Formula & Symmetry & Case & Method & Theoretical bandgap [eV] & measured \\
\hline
LiScAuTl & F-43m & - & HSE06 & 0.27 & - \\
MgCd2HgS4 & Pm & +2.4% [001] uniaxial strain, lateral dimensions fixed & MS-PBEl & 1.34 & - \\
Sr2Hf3O8 & C2/m & - & HSE06 & 5.95 & - \\
Li2BaSbP & I4mm & - & M11 & 4.50 & - \\
Al3GaP2As2 & Amm2 & +1.6% axial strain in the [100] direction & HISS & 2.22 & - \\
Ga2AlP3 & C222 & - & evGW@r²SCAN & 2.23 & - \\
BaNi3Cu2 & P6/mmm & - & HSE12s & 0.00 & - \\
alpha-MoO3 & - & in the unit cell of TeO3 & HSE12s+SOC & 1.83 & unstrained MoO3 (orthorhombic layered, Pnma): band gap 3.0 eV \\
RbZnSb & P63/mmc & - & HLE17 & 0.67 & - \\
AgI & Cmme & - & evGW0@r²SCAN & 3.44 & AgI (cubic): band gap 2.8 eV \\
TaW & Cmmm & - & SCAN & 0.00 & - \\
Zn2Si & P-3m1 & in the unit cell of Zn2Ga & HSE06 & 0.00 & - \\
MgCa2F6 & P-31m & +1.5% axial strain in the [0001] direction & r2SCAN & 7.71 & - \\
Rb2PdO2 & Cmc21 & - & r2SCAN & 1.53 & - \\
Nb3CoAl3Si2 & P-62m & - & LDA & 0.00 & - \\
BeAu2SnS4 & I-4 & - & HSE06 & 0.94 & - \\
LuScSi2O7 & C2 & - & r2SCAN & 5.26 & - \\
HgI & I4/mmm & - & PBEsol+D3 & 1.59 & band gap 2.37 eV (at 300 K, by optical absorption, on a single crystal) \\
FePdCu2 & P4mm & +2% axial strain in the [100] direction & HSE06 & 0.00 & - \\
In4Al3As2Sb5 & R3m & - & PBEsol & 0.00 & - \\
HfSiO4 & P-421m & - & BLYP & 3.15 & HfSiO4 (amorphous): band gap 6.0 eV \\
CaCu2SiO4 & I-42m & - & optB88-vdW & 0.47 & - \\
Li6YLuAs4 & C2/m & +1% biaxial strain in the (100) plane & DD-RSH-CAM+SOC & 0.56 & - \\
LuAsO4 & P4/nbm & - & ωB97X & 10.52 & - \\